Simulation summary

TaW4Cr4 (I4/mmm), +2% biaxial strain in the (001) plane / r2SCAN meta-GGA / volume: 14.6 Å^3/atom
Ru2CuAl3 (P4/mmm) / DFT (PBEsol) / formation energy: -0.57 eV/atom
Ta2NbW5 (Amm2) / rev-vdW-DF2 (remark: doubtful: it includes the strain energy of another functional's geometry) / configurational energy (I4/mmm ordering taken as zero): 3.381 meV per atom
Nb2WTiO8 (Cmmm) / SevenNet-0 (machine-learned potential) (remark: without LO-TO splitting) / highest Γ-point phonon frequency: 567 cm-1
Y3SiN (Cmcm) / DFT (PBEsol) / volume: 20.1 Å^3/atom
Sc5SeS4 (Immm) / r2SCAN meta-GGA / formation energy: -2.07 eV/atom
C7H4Br2Se (P2_1/m) / DFT-LDA (remark: doubtful: it includes the strain energy of another functional's geometry) / formation energy: 0.17 eV/atom
ordered Zr0.5Ti0.5FeIrGa (P-4m2) / DFT (PBEsol) / electronic DOS in a window of about ±0.2 eV centered on the Fermi energy: 0.189 states/eV per atom
C6H8N10O10 (P-1) / HISS / calculated direct gap Eg,dir: 3.974 eV
NiAg (Pmma), spins alternating (100) planes / HSE06 hybrid DFT / net magnetization: 0.00 Bohr magnetons per atom
Heusler Co2MnGa, -1.6% uniaxial strain along [110] / r2SCAN meta-GGA / net magnetization: 1.07 Bohr magnetons per atom; vs lab value: unstrained Co2MnGa (L21 full Heusler (Cu2MnAl type), Fm-3m): saturation moment per atom = 1.012 μB (magnetometry)
ScZnGaO4 (R3m), +2.4% biaxial strain in the (0001) plane / r2SCAN meta-GGA / unit-cell parameter a: 3.360 Å / unit-cell parameter c: 24.99 Å / ρ: 4.975 g/cm³ / average nearest-neighbor distance ⟨dNN⟩: 1.976 Å / shortest Sc–neighbor distance in the first coordination shell: 2.164 Å / maximum distance from Sc to its first-shell neighbors: 2.174 Å
Fe6In2SnPb3 (Imm2), at 6 GPa / HSE12 (remark: not the ground state) / calculated energy band gap: 0.00 eV
CuIn5 (Cmmm) / DFT (PBEsol) / formation energy: 0.12 eV/atom
La3S4 (Cmmm) / r2SCAN meta-GGA / formation energy: -2.42 eV/atom; vs lab value: La3S4 (I-43d): formation enthalpy = -401 kcal/mol (298 K)
ordered ZrAl1.5Ga0.5 (Fmmm) / MACE-MPA-0 (machine-learned potential) / minimum optical phonon frequency ω_min at the Γ point (imaginary modes negative): -91.28 cm-1
NbVSSe3 (P3m1) / TM (remark: doubtful: it includes the strain energy of another functional's geometry) / formation energy: -0.88 eV/atom
ordered HgSe0.8Te0.2 (P3m1) / SevenNet-l3i5 (machine-learned potential) / volume: 32.2 Å^3/atom
C38H40Cl6N6O2S2 (P-1), at 0.5 GPa / HSE06+D3(BJ) / calculated energy band gap: 1.02 eV
Ni3In2 (Fddd) / r2SCAN meta-GGA / volume: 14.8 Å^3/atom
U2NiZnSn2 (P-6m2) / r2SCAN meta-GGA (remark: doubtful) / formation energy: -0.20 eV/atom
In3Ga3PSb5 (Pmm2) / PET-OMAD-S (machine-learned potential) / minimum optical phonon frequency ω_min at the Γ point (imaginary modes negative): 36.81 cm-1
SrZnSi (P-6m2), on the lattice of LaZnSi / HISS / calculated energy band gap: 0.00 eV
ordered Hf0.5Ti0.5Nb0.5Ta0.5C2 (P-1) / BEEF-vdW / calculated energy band gap: 0.00 eV
Pt2FePd (Imm2), on the lattice of Pt2FeCo / PBEsol+DMFT / largest local d moment surviving at long times in the paramagnet: 2.637 μ_B / largest instantaneous d-electron local moment: 2.836 μ_B
ZnAl4P4S (R3m) / DSH / calculated direct gap Eg,dir: 3.476 eV
Sr3Zn2Sn2 (Immm), +1.5% biaxial strain in the (001) plane / r2SCAN meta-GGA / volume: 31.7 Å^3/atom
ordered Sn0.2Ge0.8Se (C2/m), +1% uniaxial strain along [100], other dimensions held / DFT (PBEsol) / E_strain: 0.641 meV per atom / uniaxial stress (tension positive): 1.021 GPa
Sr2ScTaO6 (P4/mmm) / DFT-LDA / volume: 12.8 Å^3/atom
La3B2C2O2 (C2/m) / HSE06 hybrid DFT (remark: doubtful: it includes the strain energy of another functional's geometry) / formation energy: -1.42 eV/atom
Cd2OSe (P4/nmm) / HSEsol / calculated energy band gap: 0.37 eV
Mo2CrTaN4 (P-3m1) / MACE-MPA-0 (machine-learned potential) / formation energy: -0.56 eV/atom